crystal; space group; case; theory; atomic volume [Å³/atom]; experiment
La2Co2GeSi; P4mm; -; r2SCAN; 20; -
Pd2Pt2Al; C2/m; -; HSE06; 15; -
YCuAg3Zn2; Fmm2; -; GAM; 19; -
AgZnPO4; I-4; +0.8% biaxial strain parallel to (001); HSE06; 15; unstrained AgZnPO4 (P21/c): volume 14.08 Å³/atom (296 K, diffraction)
SnGe3O6; R3; at p = 0.5 GPa; SCAN+rVV10; 14; -
TiTaNiAu; P4mm; -; optB88-vdW; 16; -
MgO; Fm-3m; +2.25% uniaxial strain along [111]; r2SCAN; 9; unstrained MgO (Fm-3m): volume 9.31 Å³/atom (296 K, diffraction)
Si4C3Ge; P-43m; -3% biaxial strain parallel to (001); PBEsol+D3(BJ); 12; -